Simulation summary

potassium barium iodide KBaI3 [Pnma]; PBEsol+D3; calculated min. direct gap 3.784 eV
Sr2GaSbO6 [P4/mmm]; MACE-MPA-0 (machine-learned potential) (remark: without LO-TO splitting); highest-frequency Γ mode without LO–TO splitting 728 cm⁻¹
titanium tin nitride TiSn2N4 [I-42d]; PET-MAD-S 1.6 (machine-learned potential) (remark: without LO-TO splitting); highest-frequency Γ mode without LO–TO splitting 778 cm⁻¹
hafnium chromium nitride Hf4CrN5 [I4/m], -3% biaxial strain in the (001) plane, other dimensions held; MS2 (remark: doubtful: the cells may be in different spin or electronic states, so their differences needn't come from the stated change); net spin moment 0.22 μ_B/atom
YGe2InTe5 [P3m1], -2% biaxial strain in the (0001) plane; optB88-vdW; strain-induced change in total energy 5.982 meV atom⁻¹; average in-plane stress (σxx + σyy)/2 (tensile > 0) -1.600 GPa
ScNbO4 (scandium orthoniobate) [P-4m2]; r²SCAN (remark: doubtful: it includes the strain energy of another functional's geometry); formation energy per atom -3.27 eV per atom
AlGaP2 [P-4m2], -1.5% uniaxial strain along [110]; LDA; strain-induced change in total energy 1.286 meV atom⁻¹; σ (uniaxial, tension positive) -1.349 GPa
ordered Si0.5Ge0.5 [P-6m2]; PBE; calculated energy gap 0.33 eV [experiment: Si0.5Ge0.5 (alloy, amorphous): optical gap 1.45 eV (film, hydrogenated a-Si,Ge:H, about 50 at.% Ge, glow discharge, Tauc plot)]
B2 ZrRu [Pm-3m], at 4 GPa; r²SCAN; atomic volume 17.0 Å³ per atom [experiment: ZrRu (Pm-3m) at ambient pressure: volume 17.21 Å³/atom (diffraction)]
SnAs2CSe5 [P3m1]; rev-vdW-DF2; formation energy per atom 0.34 eV per atom
MoCrNi2 intermetallic [P4/mmm], -1.2% biaxial strain in the (001) plane; PBE (remark: doubtful); atomic volume 12.1 Å³ per atom
cobalt indium antimonide Co2InSb [P2_1], -1.5% uniaxial strain along [001]; r²SCAN; atomic volume 15.3 Å³ per atom
LiRuGa2 intermetallic [Fm-3m]; r²SCAN; mean density of states in a window of roughly ±0.2 eV centred on EF 0.391 states/eV per atom; average vF 7.402 10⁵ m/s
ordered Ba0.5Ca0.5ZrO3 [Amm2]; MACE-MPA-0 (machine-learned potential); lowest zone-center optical phonon frequency (negative if imaginary) -93.04 cm⁻¹
Hg6S2Se3Te [P3m1]; Stillinger-Weber (force field); bulk modulus B0 54 GPa
In3Sb3Se4Te5 [Cm]; PET-OMat-S+D3(BJ) (machine-learned potential); bulk modulus B0 36 GPa